{"formula": "K2SiAs2", "sg": "Ibam", "xc": "r2SCAN+rVV10", "ρ [g/cm³]": 2.94, "E_compound − E_competing phases [meV atom⁻¹]": -87, "crystal binding energy relative to isolated atoms [eV/atom]": 3.14}
{"formula": "Al8Se", "sg": "I4/mmm", "xc": "r²SCAN", "magnetization M [Bohr magnetons per atom]": 0.0}
{"formula": "Ti4SnSe8", "sg": "R-3m", "xc": "r2SCAN+rVV10", "average volume per atom [A^3/atom]": 24}
{"formula": "Mn6FeRh", "sg": "P4/mmm", "case": "(100)-oriented surface", "xc": "r²SCAN", "surface energy γ [J/m²]": 2.0}
{"formula": "Hf2AlGe3", "sg": "Amm2", "xc": "the bands' velocities (r2SCAN, with PBEsol's spin-orbit correction)", "plasma frequency ω_p (r²SCAN, with any spin-orbit correction) [eV]": 3.73}
{"formula": "Zr5AlSn2", "sg": "I4/mcm", "xc": "GGA-PBEsol", "average volume per atom [A^3/atom]": 21}
{"formula": "Ca2NiPd2", "sg": "Cmce", "case": "(021)-oriented surface, spin-restricted", "xc": "r²SCAN", "surface energy γ [J/m²]": 1.1}
{"formula": "rhombohedral dysprosium oxide fluoride", "case": "element: F, hole: whole", "xc": "r2SCAN, with a whole hole", "F K-edge E_0 (first inflection, FCH) [eV]": 688.1, "full-core-hole first-peak position in F 1s XAS [eV]": 689.0, "cross-section σ at the first fluorine K-edge NEXAFS peak with a full 1s hole [Mb]": 0.569, "F K-edge XAS energy at maximum intensity, E_max (FCH) [eV]": 691.8}
{"formula": "sodium monoxide", "sg": "Fm-3m", "xc": "r2SCAN+U", "formation energy per atom [eV/atom]": -1.4, "expt.": "formation enthalpy = -414.22 kJ/mol (298.15 K)"}
{"formula": "Cu2GaAlO4", "sg": "P-3m1", "xc": "DD-RSH-CAM with spin-orbit coupling", "calculated band gap [eV]": 3.7, "expt.": "CuAl0.5Ga0.5O2 (alloy, R-3m): band gap = 2.84 eV (optical absorption)"}
{"formula": "PtAu2Sn4", "sg": "R-3m", "xc": "r2SCAN+rVV10", "magnetization M [Bohr magnetons per atom]": 0.0}
{"formula": "InGeTe3", "sg": "P-31m", "xc": "r²SCAN", "ε_∞": 10.69, "minimum optical phonon frequency at q = 0 [1/cm]": 37, "highest Γ-point phonon frequency including LO–TO splitting [1/cm]": 282, "ω_min of the polar optical modes [1/cm]": 69, "zero-frequency birefringence": 1.896}
{"formula": "Dy2Ni2In", "sg": "P4/mbm", "xc": "r2SCAN+rVV10, for the best-conducting or the mean polarisation", "remark": "above a zero of ε1 at 4.50 eV that is too damped to count", "lowest plasmon excitation energy (polarization-averaged or polarized along the best-conducting direction) [eV]": 13.88}
{"formula": "InSe2", "sg": "C2/m", "xc": "r2SCAN+rVV10", "formation energy per atom [eV/atom]": -0.5}
{"formula": "Cu3TaTe2Se2", "sg": "Cmm2", "xc": "r2SCAN+rVV10", "maximum directional lattice thermal conductivity at 300 K from the Boltzmann transport equation with r2SCAN [W/(m K)]": 5.03}
{"formula": "CaSc2Te4", "sg": "C2/m", "xc": "r²SCAN", "calculated band gap [eV]": 0.9}
{"formula": "defect chalcopyrite zinc gallium telluride", "xc": "Boltzmann equation in the hybrid HSE06", "wave-like tunneling fraction of κ_L at 300 K from the Boltzmann transport equation with HSE06 [%]": 0.76, "lattice thermal conductivity anisotropy ratio κ_max/κ_min at 300 K (BTE, HSE06)": 1.23, "smallest principal value of the HSE06 BTE lattice thermal conductivity tensor at 300 K [W/(m K)]": 4.89, "average phonon linewidth-to-frequency ratio at 300 K from the Boltzmann transport equation with HSE06 [%]": 0.83, "directionally averaged HSE06 κ_L at 300 K [W/(m K)]": 5.26}
{"formula": "Zr2GeTe", "sg": "R3m", "xc": "r²SCAN", "average C_abs/V of a small sphere in water (λ = 400–700 nm) [μm² per μm³]": 13.6}
{"formula": "LaNi5Ge2", "sg": "Immm", "case": "(101) surface, no spin", "xc": "r²SCAN", "surface energy γ [J/m²]": 1.5}
{"formula": "ZnHfN2", "sg": "Pna2_1", "case": "(010)-oriented surface", "xc": "r²SCAN", "surface energy γ [J/m²]": 1.8}
{"formula": "Cu2Ga2Te3S", "sg": "C2", "xc": "r²SCAN", "remark": "without LO-TO splitting", "top zone-centre optical mode [1/cm]": 301}
{"formula": "PaSc3Os4", "sg": "P4/mmm", "case": "(103)-oriented surface", "xc": "r²SCAN", "surface energy γ [J/m²]": 2.2}
{"formula": "MgCdGe2As4", "sg": "I-4", "xc": "r2SCAN+rVV10", "ρ [g/cm³]": 4.90, "E_compound − E_competing phases [meV atom⁻¹]": 6, "crystal binding energy relative to isolated atoms [eV/atom]": 3.18}
{"formula": "SrLaGa3", "sg": "Cmcm", "xc": "r2SCAN+rVV10", "ρ [g/cm³]": 5.51, "E_compound − E_competing phases [meV atom⁻¹]": 12, "crystal binding energy relative to isolated atoms [eV/atom]": 3.73, "total density of states (TDOS) at E_F [per eV per atom]": 0.52}
{"formula": "Sc4Sb3Te", "sg": "P6_3/mmc", "xc": "r2SCAN+rVV10", "formation energy per atom [eV/atom]": -1.2}
{"formula": "Fe3Co4Ge2", "sg": "P-3m1", "xc": "r²SCAN", "formation energy per atom [eV/atom]": -0.2}
{"formula": "tetragonal double perovskite barium yttrium tantalate", "xc": "HSE", "calculated minimum direct band gap [eV]": 5.08, "expt.": "Ba2YTaO6 (Fm-3m): band gap = 4.6 eV (powder, diffuse reflectance)"}
{"formula": "Mg6MnO8", "sg": "Fm-3m", "xc": "HSE", "remark": "without scattering by spins", "aa component of the lattice thermal conductivity tensor at 300 K (phonon Boltzmann equation, DFT-HSE06) [W/(m K)]": 15.51, "HSE06-BTE κ_l ∥ b at 300 K [W/(m K)]": 15.51, "c-axis lattice thermal conductivity at 300 K from the Boltzmann transport equation with HSE06 [W/(m K)]": 15.51, "directionally averaged lattice thermal conductivity κ_L of the isotopically pure crystal at 300 K from the HSE06 phonon BTE [W/(m K)]": 15.91, "BTE-calculated κ_latt in the direction of easiest heat flow at 300 K (DFT-HSE06) [W/(m K)]": 15.51}
{"formula": "Bi2SeS2", "sg": "R-3m", "case": "start: r²SCAN, carriers: electrons", "xc": "G0W0 from r2SCAN", "electron effective mass m* from single-shot GW along the axis of smallest mass [m0]": 0.14, "G₀W₀ conduction-band effective mass in the heavy-mass direction [m0]": 1.12, "assured G0W0 electron DOS effective mass [m0]": 0.25, "electron complexity factor (G0W0)": 1.4, "assured N_v*K* for electrons from one-shot GW": 1.4}
{"formula": "ScInO3", "sg": "P63/mmc", "xc": "r²SCAN", "ρ [g/cm³]": 5.34, "crystal binding energy relative to isolated atoms [eV/atom]": 5.68}
{"formula": "kyawthuite (bismuth antimonate)", "xc": "Boltzmann equation in the hybrid HSE06", "wave-like tunneling fraction of κ_L at 300 K from the Boltzmann transport equation with HSE06 [%]": 3.69, "lattice thermal conductivity anisotropy ratio κ_max/κ_min at 300 K (BTE, HSE06)": 1.76, "smallest principal value of the HSE06 BTE lattice thermal conductivity tensor at 300 K [W/(m K)]": 6.03, "average phonon linewidth-to-frequency ratio at 300 K from the Boltzmann transport equation with HSE06 [%]": 1.56, "directionally averaged HSE06 κ_L at 300 K [W/(m K)]": 7.71}
{"formula": "titanium disulphide", "sg": "Pnma", "xc": "r²SCAN", "calculated minimum direct band gap [eV]": 0.30}